chalcopyrite CuInSe2 (space group I-42d), (110) surface, 10.2 Å film by GGA-PBE → ionization energy 4.97 eV [measured: CuInSe2 (I-42d): ionisation energy 5.65 eV (single crystal, (011) face, photoelectron spectroscopy)]
α-lithium oxide, (110) facet, 11.5 Å film by PBE+D3(BJ) → EA 1.06 eV
polar orthorhombic zirconia, (100) facet, 5.3 Å film by GGA-PBE (remark: doubtful: the cells may differ in a second way, such as a distortion that only some of them made, so their differences needn't come from the stated change) → theoretical energy band gap 3.79 eV [measured: bulk ZrO2 (phase not stated): band gap 5.8 eV]
CrFeB4 (space group P-6m2), neutral B vacancy (site 1 of 2), 24-atom cell by GGA-PBEsol → mean outward displacement of first-shell atoms from the defect site 0.015 Å, maximum displacement of a host atom from its unrelaxed position 0.041 Å
CsGaS2-mC16 (space group C2/c), (001) surface, 8.3 Å film by GGA-PBE → EA 2.66 eV
AlB2-type titanium diboride by r²SCAN → N(E) within ~0.4 eV of E$_{F}$ 0.127 states/eV per atom
wurtzite ZnO (space group P63mc), (10-10) surface, 5.6 Å film by HSE06@PBE → theoretical energy band gap 3.02 eV [measured: bulk ZnO (P63mc): band gap 3.37 eV (300 K)]
Pb3SeTe2 (space group I4/mmm), (110) surface, 9.5 Å film by GGA-PBEsol → EA 3.86 eV